Simulation summary

| compound | space group | system | expt. | method | result |
|---|---|---|---|---|---|
| Ti₃SnO₈ | P2, monoclinic | - | - | r²SCAN | a-axis lattice constant 4.604 angstrom; unit-cell edge length b 5.594 angstrom; c lattice constant 4.983 angstrom; volumetric mass density 5.051 g/cm³; average nearest-neighbor distance 1.906 angstrom; β (conventional cell) 90.50 ° |
| BiSeO | I4/mmm, tetragonal | - | - | r²SCAN | a-axis lattice constant 3.994 angstrom; c lattice constant 15.54 angstrom; volumetric mass density 8.144 g/cm³; average nearest-neighbor distance 2.353 angstrom |
| In₃AlNAs₃ | P3m1, trigonal | +2.4% biaxial strain in the (0001) plane | - | r²SCAN | a-axis lattice constant 4.139 angstrom; c lattice constant 13.15 angstrom; volumetric mass density 5.195 g/cm³; average nearest-neighbor distance 2.422 angstrom; maximum first-shell bond length around indium 2.658 angstrom; relative change in the (0001) interplanar spacing -1.388 % |
| MgCd₃Se₄ | C2/m, monoclinic | - | - | HSE06 | a-axis lattice constant 13.22 angstrom; unit-cell edge length b 3.985 angstrom; c lattice constant 6.903 angstrom; volumetric mass density 6.283 g/cm³; average nearest-neighbor distance 2.790 angstrom; β (conventional cell) 100.0 ° |
| TiZrN2 | C2/m | - | - | r²SCAN | a-axis lattice constant 13.70 angstrom; unit-cell edge length b 3.126 angstrom; c lattice constant 6.250 angstrom; volumetric mass density 6.393 g/cm³; average nearest-neighbor distance 2.170 angstrom; β (conventional cell) 103.3 ° |
| Ta₃Mo₂Rh | P4/mmm, tetragonal | - | - | r²SCAN | a-axis lattice constant 3.218 angstrom; c lattice constant 9.548 angstrom; volumetric mass density 14.06 g/cm³; average nearest-neighbor distance 2.757 angstrom |
| La2YScO6 | P21/c | +0.8% biaxial strain in the (001) plane | - | HSE06 | a-axis lattice constant 5.803 angstrom; unit-cell edge length b 5.991 angstrom; c lattice constant 10.07 angstrom; volumetric mass density 5.881 g/cm³; average nearest-neighbor distance 2.190 angstrom; minimum distance from Y to its nearest neighbors 2.242 angstrom |
| Ti₂Ta₂Ru₂Co₃Ni₃ | R3m, rhombohedral | - | - | r²SCAN | a-axis lattice constant 4.722 angstrom; c lattice constant 24.26 angstrom; volumetric mass density 10.77 g/cm³; average nearest-neighbor distance 2.502 angstrom |
| W₂Mo₅Co | Pmmm, orthorhombic | - | - | r²SCAN | a-axis lattice constant 3.159 angstrom; unit-cell edge length b 4.393 angstrom; c lattice constant 8.764 angstrom; volumetric mass density 12.37 g/cm³; average nearest-neighbor distance 2.673 angstrom |
| YbI2 | Pnnm | - | YbI2 (hexagonal, P-3m1): density = 5.8 g/cm³ | HSE06 | a-axis lattice constant 7.135 angstrom; unit-cell edge length b 7.523 angstrom; c lattice constant 4.609 angstrom; volumetric mass density 5.731 g/cm³; average nearest-neighbor distance 3.111 angstrom; minimum distance from I to its nearest neighbors 3.111 angstrom |
| nickel tungsten oxide | P2/c, monoclinic | - | a = 4.6, b = 5.666, c = 4.912 Å (powder X-ray diffraction, on the paper's own axes) | r²SCAN | a-axis lattice constant 4.586 angstrom; unit-cell edge length b 5.663 angstrom; c lattice constant 4.920 angstrom; volumetric mass density 7.968 g/cm³; average nearest-neighbor distance 1.883 angstrom; β (conventional cell) 90.06 ° |
| C₁₄H₁₄N₄O₆ | P-1, triclinic | at 1.5 GPa | C14H14N4O6 (P-1): a = 3.671, b = 7.603, c = 12.478 Å (single crystal, 100 K, single-crystal X-ray diffraction, on the paper's own axes) | r2SCAN+D3(BJ) | a-axis lattice constant 3.485 angstrom; unit-cell edge length b 7.312 angstrom; c lattice constant 12.25 angstrom; volumetric mass density 1.801 g/cm³; average nearest-neighbor distance 1.133 angstrom; minimum distance from H to its nearest neighbors 1.017 angstrom |